crystal	space group	system	theory	remark	result	expt.
monoclinic AlN3Y2	C2/m, #12	-	PW91	-	hole effective mass (harmonic mean over directions) 0.352 mₑ	-
rhombohedral SSb2Te2	R3m, #160	-	LDA	-	calculated E_g 0.44 eV	-
tetragonal S2Sc2Se	I-4m2, #119	-	PBE	-	electron effective mass m* 0.31 mₑ	-
tetragonal AgAuSn	I4/mmm, #139	-3% uniaxial strain along [110]	RPBE	-	electronic DOS in a window of about ±0.2 eV centered on the Fermi energy 0.339 states/eV per atom	-
TaMn6Al3As3	P-6m2	-3.6% biaxial strain in the (0001) plane, other dimensions held	PBEsol	-	⟨d_NN⟩ 2.454 Å; shortest center-to-vertex distance in the Ta coordination polyhedron 2.707 Å; longest center-to-vertex distance in the Ta coordination polyhedron 3.124 Å	-
tetragonal O6PbSnTi2	P4/mmm, #123	-	PBEsol	-	E_f -2.36 eV atom⁻¹	-
hexagonal AsGa	P6_3/mmc, #194	-	r²SCAN	-	D(E_F) 0.380 states/eV per atom	-
cubic H2Lu	-	+0.5% biaxial strain in the (111) plane	CHGNet 0.3.0 (machine-learned potential)	without LO-TO splitting	top zone-centre optical mode 742 cm⁻¹	unstrained H2Lu (Fm-3m): highest zone-centre phonon = 1200 cm⁻¹ (powder, Raman spectroscopy)
trigonal Ga6In2S3Se5	P3m1, #156	+1.6% uniaxial strain along [11-20]	LDA	-	electron effective mass m* 0.10 mₑ	-
hexagonal PTa	P-6m2, #187	-	PET-OMat-S (machine-learned potential)	-	volume per atom 15.9 Å³ per atom	-
cubic Pt3Zn7	Im-3m, #229	-	PW91	-	calculated E_g 0.00 eV	-
tetragonal CuGaS4Zn2	I-42m, #121	-	LDA	-	calculated E_g 1.23 eV	-